* NbScTe₃ in R3̄: PET-OMAD-S (machine-learned potential) lowest zone-centre optic mode frequency (negative when imaginary) -57.32 cm^-1
* InGaAsSb in R3m: PBE lowest zone-centre optic mode frequency (negative when imaginary) 42.66 cm^-1
* Al₅GaP₃As₃ in P3m1, +2% biaxial strain in the (0001) plane: PBEsol lowest zone-centre optic mode frequency (negative when imaginary) 48.97 cm^-1
* AlInO₃ in R3c, +1.5% biaxial strain in the (0001) plane: PBEsol lowest zone-centre optic mode frequency (negative when imaginary) 139.8 cm^-1
* zinc-blende BP, -1.5% uniaxial strain along [111]: PBE+D3(BJ) lowest zone-centre optic mode frequency (negative when imaginary) 825.7 cm^-1, orientationally averaged electronic relative permittivity ε_r,∞ 9.187 [measured: unstrained BP (zinc-blende, F-43m): electronic permittivity 8.2]
* NaNiVO4 in Cmcm: PET-OMat-S (machine-learned potential) lowest zone-centre optic mode frequency (negative when imaginary) 80.99 cm^-1
* GaAlN2 in P4/mmm, -1% uniaxial strain along [001]: PBE lowest zone-centre optic mode frequency (negative when imaginary) 214.3 cm^-1, orientationally averaged electronic relative permittivity ε_r,∞ 6.614 [measured: Al0.5Ga0.5N (alloy, P63mc): electronic permittivity 4.4 (film, in the basal plane, infrared ellipsometry)]
* NaCl-type HfC, +3.38% shear strain between [001] and [110]: vdW-DF2 lowest zone-centre optic mode frequency (negative when imaginary) 369.4 cm^-1
* WS₃ in Pm3̄m, -1.2% biaxial strain in the (111) plane: PBEsol (remark: doubtful) lowest zone-centre optic mode frequency (negative when imaginary) 59.45 cm^-1
* wurtzite GaAs, -1.5% uniaxial strain along [11-20]: bond-order (force field) lowest zone-centre optic mode frequency (negative when imaginary) 92.70 cm^-1
* Ti₃HfO₈ in I4̄2m: PBEsol lowest zone-centre optic mode frequency (negative when imaginary) -89.36 cm^-1, orientationally averaged electronic relative permittivity ε_r,∞ 7.071, long-wavelength index of refraction (isotropic average) 2.659, Δn (n_e − n_o) -0.340
* wurtzite InN in P63mc, -2.25% biaxial strain in the (10-10) plane: LDA lowest zone-centre optic mode frequency (negative when imaginary) 81.26 cm^-1
* GaInSb₂ in P3m1: revPBE lowest zone-centre optic mode frequency (negative when imaginary) 35.34 cm^-1
* AlGaNP in P3m1, -1.2% uniaxial strain along [11-20]: PBEsol lowest zone-centre optic mode frequency (negative when imaginary) 107.5 cm^-1
* AuSb2 in Fm-3m: PET-MAD-S 1.6 (machine-learned potential) lowest zone-centre optic mode frequency (negative when imaginary) 81.13 cm^-1
* LaTeCl in P6₃mc: PBE+D3(BJ) lowest zone-centre optic mode frequency (negative when imaginary) 44.93 cm^-1, orientationally averaged electronic relative permittivity ε_r,∞ 6.377, long-wavelength index of refraction (isotropic average) 2.525
* TiBiO₃ in R3m: MACE-MPA-0 (machine-learned potential) lowest zone-centre optic mode frequency (negative when imaginary) 98.11 cm^-1
* WO3 in Pm-3m, +2% uniaxial strain along [001], other dimensions held: MACE-MPA-0 (machine-learned potential) lowest zone-centre optic mode frequency (negative when imaginary) -229.7 cm^-1
* Pb2ZrNbO6 in P4/mmm: SevenNet-0 (machine-learned potential) lowest zone-centre optic mode frequency (negative when imaginary) -112.9 cm^-1
* Pb2ZnSe3 in Immm: PET-OMat-S (machine-learned potential) lowest zone-centre optic mode frequency (negative when imaginary) -102.8 cm^-1
* LaBaNaTeO₆ in F4̄3m: PBE lowest zone-centre optic mode frequency (negative when imaginary) -208.3 cm^-1
* chalcopyrite CdGeAs2 in I-42d, +1.5% biaxial strain in the (001) plane: PBEsol lowest zone-centre optic mode frequency (negative when imaginary) 42.61 cm^-1
* GaB₂As₂Sb in P3m1: PET-OMAD-S (machine-learned potential) lowest zone-centre optic mode frequency (negative when imaginary) 64.49 cm^-1
* NbH in I4/mmm, -0.75% biaxial strain in the (001) plane: r2SCAN lowest zone-centre optic mode frequency (negative when imaginary) 216.9 cm^-1
* RuCuBaYO₅ in P4mm: MACE-MPA-0 (machine-learned potential) lowest zone-centre optic mode frequency (negative when imaginary) 68.21 cm^-1
* Mn3CoNi8 in Pmmm: PET-OMat-S (machine-learned potential) lowest zone-centre optic mode frequency (negative when imaginary) 113.2 cm^-1
* K2BiNbO6 in Fm-3m: PBE lowest zone-centre optic mode frequency (negative when imaginary) 76.18 cm^-1
* In₂PSb in P4̄m2: MACE-MPA-0+D3(BJ) (machine-learned potential) lowest zone-centre optic mode frequency (negative when imaginary) 50.04 cm^-1
* ZnMgGe₂O₆ in Pmc2₁: SevenNet-l3i5+D3(BJ) (machine-learned potential) lowest zone-centre optic mode frequency (negative when imaginary) 51.86 cm^-1
* Al2AsBi in P3m1: PBEsol+D3 lowest zone-centre optic mode frequency (negative when imaginary) 40.50 cm^-1
* D022 Al₃Nb in I4/mmm: PW91 (remark: doubtful: differences from other cells or methods may come from unequal k-meshes, smearings or other settings) lowest zone-centre optic mode frequency (negative when imaginary) 161.6 cm^-1
* Nb₂PbBaO₆ in P4/mmm: PBE lowest zone-centre optic mode frequency (negative when imaginary) -32.92 cm^-1